Simulation summary

With r²SCAN+U, we obtain for infinite-layer SrCuO2 (P4/mmm) a net magnetic moment of 0.00 μB per atom.
With hybrid DFT (HSE06), we obtain for ZnLaCsTe3 (Cmcm) a net magnetic moment of 0.00 μB per atom.
With DFT (r2SCAN), we obtain for barium nickel tantalate (P-3m1) a net magnetic moment of 0.00 μB per atom.
With DFT (r2SCAN), we obtain for Sc4TlS3 (P63/mmc) a net magnetic moment of 0.00 μB per atom.
With r²SCAN+D4, we obtain for Sc4GeTe4 (P-3m1) a net magnetic moment of 0.00 μB per atom.
Calculations on Co2BiO6 (P42/mnm) with DFT (r2SCAN) yield a net magnetic moment of 0.31 μB per atom.
Calculations on L12 TiIr3 (Pm-3m) with DFT (r2SCAN) yield a net magnetic moment of 0.00 μB per atom.
When Sn2Fe3 (R-3m) is measured, the net moment is 1.26 μB/atom (roughly, at 5 K, by magnetometry, on a single crystal). With DFT (r2SCAN), we obtain for kagome Sn2Fe3 a net magnetic moment of 1.47 μB per atom.